When Cd substituting for Li (next to 8 Li) in Li3In (Fm-3m) (1 in 24) is calculated with PBE+D3(BJ), the DOS within ~0.4 eV of E_F is 0.376 states/eV per atom.
We ran WC on a Pb-for-Nb substitution (site 1 of 2) in Nb₄Ta₂CN₂ (No. 5) (25% Pb) and found that its DOS within ~0.4 eV of E_F is 0.474 states/eV per atom.
We ran optB86b-vdW on CuPdSi₂Ge₂ (No. 160) and found that its DOS within ~0.4 eV of E_F is 0.356 states/eV per atom.
When a neutral Nb-on-Cu antisite in Cu₂Nb (No. 227) (24-atom cell) is calculated with PBEsol, the DOS within ~0.4 eV of E_F is 1.073 states/eV per atom.
When a neutral C interstitial in Zr3CN (R-3) (30-atom cell) is calculated with r2SCAN+D3(BJ)-ATM, the DOS within ~0.4 eV of E_F is 0.484 states/eV per atom.
When a neutral Si-on-W antisite (next to 1 Ge and 9 Si) in MoW₂GeSi₅ (No. 8) (27-atom cell) is calculated with PBE, the DOS within ~0.4 eV of E_F is 0.264 states/eV per atom.
When β-MnO₂ (No. 136) is calculated with PBEsol, the DOS within ~0.4 eV of E_F is 0.278 states/eV per atom and the largest local spin magnetic moment μ_spin is 2.425 μ_B. In the lab, it shows an ordered moment of 2.34 μB (for Mn).
When PtRh (No. 123) is calculated with r2SCAN, the DOS within ~0.4 eV of E_F is 1.583 states/eV per atom.
We ran rev-vdW-DF2 on an I-for-Se substitution (site 4 of 4) in ZrHf₂Se₄Te₂ (No. 156) (1 in 16) and found that its DOS within ~0.4 eV of E_F is 0.294 states/eV per atom.
We ran PBE on a Hf-for-Nb substitution (site 1 of 2) in ordered Ta₀.₅Nb₀.₅Si₂ (No. 3) (1 in 6) and found that its DOS within ~0.4 eV of E_F is 0.298 states/eV per atom.
We ran r2SCAN on VTiC₂ (No. 166) and found that its DOS within ~0.4 eV of E_F is 0.383 states/eV per atom.
We ran rev-vdW-DF2 on a neutral Te-on-Sn antisite (next to 6 S) in Sn2S3Te (P3m1) (24-atom cell) and found that its DOS within ~0.4 eV of E_F is 0.295 states/eV per atom.
When As substituting for S (next to 3 Mo) in TaMoS2Se2 (P3m1) (under -1.5% of biaxial strain in the (0001) plane, 1 in 8) is calculated with rev-vdW-DF2 (remark: doubtful), the DOS within ~0.4 eV of E_F is 0.494 states/eV per atom.
We ran LDA on Cu substituting for Mg in MgPd5P (P4/mmm) (1 in 4) and found that its DOS within ~0.4 eV of E_F is 0.399 states/eV per atom.
When a neutral O vacancy (site 2 of 4) in Ir₃RhO₈ (No. 10) (24-atom cell) is calculated with r2SCAN, the DOS within ~0.4 eV of E_F is 0.519 states/eV per atom.
When a neutral C vacancy in VNbC2 (R-3m) (28-atom cell) is calculated with PBE, the DOS within ~0.4 eV of E_F is 0.478 states/eV per atom.
When a neutral Ti vacancy in AlMoTiC (No. 187) (32-atom cell) is calculated with LDA, the DOS within ~0.4 eV of E_F is 0.513 states/eV per atom.
We ran PBEsol on CaIn2 (P63/mmc) and found that its DOS within ~0.4 eV of E_F is 0.205 states/eV per atom.
We ran PBE on NiCoSi₄ (No. 166) and found that its DOS within ~0.4 eV of E_F is 0.195 states/eV per atom.
When a Ga-for-Ge substitution in ordered TiSi₀.₅Ge₀.₅ (No. 47) (under -1.2% of biaxial strain in the (100) plane (on the ordered crystal's own axes), 1 in 8) is calculated with LDA, the DOS within ~0.4 eV of E_F is 0.668 states/eV per atom.
We ran r2SCAN+D3(BJ) on a neutral Hf vacancy (site 2 of 2) in Ta₃ZrHf₂N₆ (No. 156) (48-atom cell) and found that its DOS within ~0.4 eV of E_F is 0.240 states/eV per atom.
When a neutral B interstitial defect in rocksalt HfN (54-atom cell) is calculated with r2SCAN+rVV10, the DOS within ~0.4 eV of E_F is 0.250 states/eV per atom.
We ran MS2 on TiZr₂N₃ (No. 164) and found that its DOS within ~0.4 eV of E_F is 0.350 states/eV per atom.
We ran PBEsol on HfTi₂CN₂ (No. 5) (remark: doubtful: it relaxed to a cell whose proportions differ from the given one's by over 8%) and found that its DOS within ~0.4 eV of E_F is 0.343 states/eV per atom.